| Crystal | Symmetry | Case | experiment | Method | Result |
|---|---|---|---|---|---|
| cubic SrTiO3 | Pm-3m | neutral Ti-on-Sr antisite, 35-atom cell, from the pure elements | - | PBEsol | defect formation energy 5.04 eV |
| tetragonal TlInTe2 | - | - | bulk modulus = 19.4 GPa (tetragonal TlSe-type (B37), powder, high-pressure synchrotron XRD) | PBEsol | bulk modulus 27 GPa |
| V2N(1 1 0) | I41/amd, no. 141 | 7.0 Å thin film | - | WC | density of states within about 0.2 eV of the Fermi level 0.936 states/eV per atom |
| Pb2Zr2Se5S | Pm, no. 6 | - | - | rev-vdW-DF2 | energy of mixing from PbZrS3 and PbZrSe3 in the R3m structure -6.210 meV/atom |
| Ge-III(0 0 1) | - | hydrogen-terminated film, 10.5 Å thick | - | PET-OMAD-S (machine-learned potential) | surface energy relative to the bulk and H2 molecules 0.443 J/m² |
| PdSe | P42/m, no. 84 | Au_{Pd} (site 2 of 3), substituted fraction x = 1/16 | - | PBEsol | lattice constant a 6.732 Å; lattice constant c 6.917 Å; mean distance from the doped site to its 4 nearest neighbours 2.495 Å; change in volume per atom 0.625 % |
| Ti2IrCo2Al(0 1 0) | Amm2, no. 38 | 5.6 Å thin film | - | PBEsol | work function 4.51 eV |
| La6In2CO | P4/mmm, no. 123 | Se_{O}, substituted fraction x = 1/4 | - | PBE | lattice constant a 5.238 Å; lattice constant c 10.52 Å; mean distance from the doped site to its 6 nearest neighbours 2.858 Å; change in volume per atom 4.271 % |